| compound | space group | system | functional | remark | result | experimental value |
|---|---|---|---|---|---|---|
| manganese phosphide | #62 | in the MnAs lattice | revPBE | doubtful | density of states N(E) averaged over approximately E<sub>F</sub> ± 0.4 eV 0.555 states/eV per atom; spin polarization P close to the Fermi level 1.62 %; largest atomic spin magnetic moment 3.537 Bohr magnetons | unstrained MnP (Pnma): ordered moment = 1.3 μB (for Mn) |
| V<sub>2</sub>STe<sub>2</sub> | #187 | ferromagnetic | TPSS | - | density of states N(E) averaged over approximately E<sub>F</sub> ± 0.4 eV 0.569 states/eV per atom; spin polarization P close to the Fermi level -22.49 %; largest atomic spin magnetic moment 1.110 Bohr magnetons | - |
| Mo2VReS8 | Pmm2 | +1% biaxial strain in the (010) plane | PBE+D3(BJ) | - | density of states N(E) averaged over approximately E<sub>F</sub> ± 0.4 eV 0.410 states/eV per atom; strain energy 2.114 meV/atom; mean biaxial stress (tension positive) 2.211 GPa | - |
| CoNi<sub>3</sub>Si<sub>8</sub> | #65 | - | DFT (PBE) | - | density of states N(E) averaged over approximately E<sub>F</sub> ± 0.4 eV 0.215 states/eV per atom | - |
| ordered Hf<sub>0.25</sub>Zr<sub>0.75</sub>N | #164 | P-3m1-type order, 25% pairs of dissimilar atoms | DFT-LDA | - | density of states N(E) averaged over approximately E<sub>F</sub> ± 0.4 eV 0.265 states/eV per atom | - |
| Ti5CoSb2 | I4/mcm | -3% biaxial strain in the (100) plane | r²SCAN+rVV10 | - | density of states N(E) averaged over approximately E<sub>F</sub> ± 0.4 eV 1.106 states/eV per atom | - |
| SrBiNO2 | I4/mcm | - | DFT (PBE) | doubtful | density of states N(E) averaged over approximately E<sub>F</sub> ± 0.4 eV 0.418 states/eV per atom | - |
| MnZnPI | #8 | ε<sub>biax</sub> = +2.25% in the (010) plane | DFT (PBE) | - | density of states N(E) averaged over approximately E<sub>F</sub> ± 0.4 eV 0.181 states/eV per atom; largest atomic spin magnetic moment 3.942 Bohr magnetons; strain energy 3.469 meV/atom; mean biaxial stress (tension positive) 0.958 GPa | - |
| Mo<sub>5</sub>B<sub>6</sub> | #65 | ε<sub>biax</sub> = -3% in the (001) plane | DFT (PBEsol) | - | density of states N(E) averaged over approximately E<sub>F</sub> ± 0.4 eV 0.430 states/eV per atom; strain energy 32.73 meV/atom; mean biaxial stress (tension positive) -16.93 GPa | - |
| MoTiSe<sub>3</sub>Te | #11 | +1% [100] uniaxial strain, lateral dimensions fixed | DFT-LDA | - | density of states N(E) averaged over approximately E<sub>F</sub> ± 0.4 eV 0.370 states/eV per atom; strain energy 1.093 meV/atom; σ (uniaxial, tension positive) 1.556 GPa | - |
| Sn<sub>5</sub>Si<sub>9</sub> | #44 | in the Ge<sub>5</sub>Si<sub>9</sub> lattice | DFT (PBEsol) | - | density of states N(E) averaged over approximately E<sub>F</sub> ± 0.4 eV 0.138 states/eV per atom | - |
| TaWN<sub>2</sub> | #8 | ε<sub>biax</sub> = +1.6% in the (001) plane | BLYP | - | density of states N(E) averaged over approximately E<sub>F</sub> ± 0.4 eV 0.451 states/eV per atom | - |
| PbSi<sub>2</sub> | #156 | - | PBEsol+SOC | - | density of states N(E) averaged over approximately E<sub>F</sub> ± 0.4 eV 0.195 states/eV per atom | - |
| HfW<sub>2</sub>TaO<sub>8</sub> | #10 | - | DFT (PBEsol) | - | density of states N(E) averaged over approximately E<sub>F</sub> ± 0.4 eV 0.477 states/eV per atom | - |
| NbS2 | - | sheet | DFT (PBEsol) | - | density of states N(E) averaged over approximately E<sub>F</sub> ± 0.4 eV 0.515 states/eV per atom | - |
| ZrPd<sub>4</sub>Te<sub>5</sub>Se<sub>5</sub> | #156 | - | r²SCAN+rVV10 | - | density of states N(E) averaged over approximately E<sub>F</sub> ± 0.4 eV 0.399 states/eV per atom | - |